Calculated properties

At the MACE-MPA-0 (machine-learned potential) level, tetragonal Cs2PbSnI6 (P4/mmm) (remark: without LO-TO splitting) shows an ω_max(Γ) of 124 1/cm. At the DFT-PBEsol level, trigonal WSiGe (P3212) (uniaxially strained by +0.75% along [0001]) (remark: without LO-TO splitting) shows an ω_max(Γ) of 351 1/cm. According to SevenNet-0 (machine-learned potential), orthorhombic Ti4MoCN4 (Imm2) (remark: without LO-TO splitting) has an ω_max(Γ) of 538 1/cm. According to MACE-MPA-0 (machine-learned potential), SiZr2TiO8 (C2/m) (remark: without LO-TO splitting) has an ω_max(Γ) of 781 1/cm. At the DFT-PBEsol level, tetragonal RhCoAl2 (P4/mmm) (remark: without LO-TO splitting) shows an ω_max(Γ) of 424 1/cm. At the DFT-PBE level, cubic zirconium mononitride (Fm-3m) (in the TiN lattice) (remark: without LO-TO splitting) shows an ω_max(Γ) of 712 1/cm. In the lab, unstrained ZnTe (F-43m) shows a highest zone-centre phonon of 176.8 cm⁻¹ (inelastic neutron scattering at room temperature). According to revPBE+D3(BJ), cubic zinc telluride (F-43m) ((001) in-plane biaxial strain of -1.2%) (remark: without LO-TO splitting) has an ω_max(Γ) of 195 1/cm. According to MACE-MPA-0 (machine-learned potential), Na2NiAs2 (Cmcm) (remark: without LO-TO splitting) has an ω_max(Γ) of 297 1/cm. According to DFT-PBEsol, tetragonal AlZrCN (P4/mmm) (remark: without LO-TO splitting) has an ω_max(Γ) of 610 1/cm. According to PET-OMat-S (machine-learned potential), cubic WAl2 (Fm-3m) (in the TaAl2 lattice) (remark: without LO-TO splitting) has an ω_max(Γ) of 229 1/cm. According to PET-MAD-S 1.6 (machine-learned potential), trigonal Ca2AsCl (P3m1) (remark: without LO-TO splitting) has an ω_max(Γ) of 244 1/cm. According to DFT-PBEsol, NiAs-type SnCu (uniaxially strained by -1.5% along [0001]) (remark: without LO-TO splitting) has an ω_max(Γ) of 254 1/cm. Measurements on unstrained InSb (zincblende, F-43m) find a highest zone-centre phonon of 179.6 cm⁻¹ (300 K, polarized micro-Raman). According to DFT-PBE, wurtzite indium(III) antimonide (uniaxially strained by +2.4% along [1-100]) (remark: without LO-TO splitting) has an ω_max(Γ) of 165 1/cm. According to MACE-MPA-0 (machine-learned potential), cubic HfCr3N4 (Pm-3m) (remark: not the ground state; without LO-TO splitting) has an ω_max(Γ) of 513 1/cm. According to PBE+D3(BJ), rhombohedral Na3AuI4 (R-3m) (remark: without LO-TO splitting) has an ω_max(Γ) of 201 1/cm. According to rev-vdW-DF2, orthorhombic lead dibromide (Cmce) ((001) in-plane biaxial strain of +0.5%) (remark: without LO-TO splitting) has an ω_max(Γ) of 143 1/cm.